First-principles data

DFT-PBEsol predicts that RuNbLiSi (F4̄3m) has a lowest optical phonon frequency at Γ (imaginary shown as negative) of 237.5 cm⁻¹.

Measurements on C11H20N2O3 (P1) at ambient pressure find a volume of 8.64 Å³/atom (298 K, diffraction). r2SCAN+D4 gives C₁₁H₂₀N₂O₃ (P1) (at 4 GPa) an average volume per atom of 6.9 Å^3/atom.

DFT-PBEsol gives PbCoRh₂ (I4/mmm) a formation energy from the elements of 0.14 eV atom⁻¹.

DFT (r2SCAN) predicts that NbTlAg₂O₄ (I4̄2m) (remark: doubtful: it relaxed to a cell whose proportions differ from the given one's by over 8%) has a formation energy from the elements of -1.49 eV atom⁻¹.